1. half-Heusler HfNiSi: PBE mean electron mass 0.63 electron masses
2. orthorhombic ordered Ge0.5Sn0.5O2 (space group Cmmm): LDA (remark: doubtful) static permittivity 13
3. rhombohedral ordered Cd0.4Zn0.6S0.6Se0.4 (space group R3m), +1.6% biaxial (0001) strain at constant perpendicular cell length: Stillinger-Weber (force field) energy relative to the unstrained cell 6.070 meV/atom, mean in-plane stress, positive in tension 2.588 GPa
4. monoclinic TiNb3 (space group P2/m): PBE (remark: doubtful) mean Fermi velocity 3.290 10⁵ m/s
5. tetragonal WO3 (space group P4/nmm), +2.25% axial strain in the [001] direction: PBEsol uniaxial stress, positive in tension 3.422 GPa
6. monoclinic ZrTa2C3 (space group C2/m), ordered variant in C2/m: r²SCAN calculated band gap 0.0 eV
7. cubic ZrSiO4 (space group F-43m), external pressure of 1.5 GPa: r²SCAN calculated smallest direct gap 5.475 eV
8. GeSi5N8 (space group Pm), +0.75% biaxial strain in the (001) plane: PET-OMAD-S (machine-learned potential) energy relative to the unstrained cell 1.568 meV/atom, mean in-plane stress, positive in tension 3.075 GPa
9. orthorhombic WCrSi4 (space group Cmmm), +1.6% biaxial (001) strain at constant perpendicular cell length: r²SCAN calculated band gap 0.0 eV
10. tetragonal CuIn2 (space group I4/mmm): PBE volume 21 Å³ per atom
11. monoclinic ordered Cd0.25Zn0.75S0.75Se0.25 (space group Cm), +0.8% equibiaxial strain in (001): PBE static permittivity 10
12. cubic MgNb3 (space group Pm-3n): PBE density of states within about 0.2 eV of the Fermi level 1.502 states/eV per atom
13. Ta3NbO10 (space group Pm), -2.4% biaxial strain in the (010) plane: PBE lattice constant a 3.775 Å, lattice constant b 3.898 Å, lattice constant c 12.84 Å, density 6.994 g/cm³, mean distance to the nearest neighbour 1.915 Å, shortest distance from Nb to its first shell of neighbours 1.858 Å
14. trigonal TiTaNbC3 (space group P3m1): PBEsol density of states within about 0.4 eV of the Fermi level 0.318 states/eV per atom
15. SnGeSb4Te8 (space group P1): SevenNet-l3i5+D3(BJ) (machine-learned potential) shear modulus (Hill average) 13.92 GPa, Young's modulus (Hill average) 36.56 GPa
16. rhombohedral ordered Sn0.2Ge0.8S0.2Te0.8 (space group R3m): revTPSS (remark: doubtful: it includes the strain energy of another functional's geometry) energy of formation -0.2 eV per atom
17. orthorhombic Hf2Ag (space group Fmmm): LDA calculated band gap 0.0 eV
18. monoclinic Ti3NbSi8 (space group Cm): r²SCAN volume 14 Å³ per atom
19. trigonal La2NAs (space group P3m1): PBEsol hole mass (harmonic mean over directions) 0.829 m_e
20. InN (space group F-43m): PBE (remark: without LO-TO splitting) top optical phonon 435 cm⁻¹ [experimental value: InN (F-43m): highest zone-centre phonon 457 cm⁻¹ (film, Raman scattering)]
21. tetragonal AlTaO4 (space group P-4m2): PBE0 calculated band gap 5.3 eV
22. rhombohedral ScAlO3 (space group R3c), +0.8% equibiaxial strain in (0001): rigid-ion Morse (force field) energy relative to the unstrained cell 1.914 meV/atom, mean in-plane stress, positive in tension 3.778 GPa
23. rhombohedral ordered ZnS0.5Te0.5 (space group R3m): PBEsol (remark: without LO-TO splitting) top optical phonon 298 cm⁻¹
24. rhombohedral Hg2BiCl (space group R3m): PET-OMat-S (machine-learned potential) energy of formation -0.2 eV per atom
25. H2CdO2, 2D slab, under an in-plane biaxial strain of +1%: r²SCAN (remark: without LO-TO splitting) top optical phonon 3855 cm⁻¹
26. YSc2N3 (space group P-3m1), -2.4% biaxial strain in the (0001) plane: MACE-MPA-0+D3(BJ) (machine-learned potential) volume 12 Å³ per atom
27. TiZr2Zn (space group R-3m): SevenNet-l3i5 (machine-learned potential) elastic constant C11 123.1 GPa, elastic constant C12 90.32 GPa, elastic constant C13 80.81 GPa, elastic constant C33 132.8 GPa, elastic constant C44 7.05 GPa, highest zone-centre vibration of the computed cell 190.3 cm⁻¹
28. orthorhombic TaNb2N3 (space group Immm): PBEsol density of states within about 0.2 eV of the Fermi level 0.464 states/eV per atom
29. wurtzite SiC: GW (G0W0 from PBE) calculated smallest direct gap 4.957 eV [experimental value: SiC (cubic, F-43m): smallest direct gap 6.0 eV (300 K)]
30. cubic HfPtSi (space group F-43m): PBEsol (remark: without LO-TO splitting) top optical phonon 268 cm⁻¹
31. hexagonal BaAlGe (space group P-6m2), +0.75% equibiaxial strain in (0001): PBE+D3(BJ) volume 28 Å³ per atom
32. K2NaCl3 (space group P-3m1), -1.5% biaxial strain in the (0001) plane: PBEsol energy relative to the unstrained cell 1.456 meV/atom, mean in-plane stress, positive in tension -0.480 GPa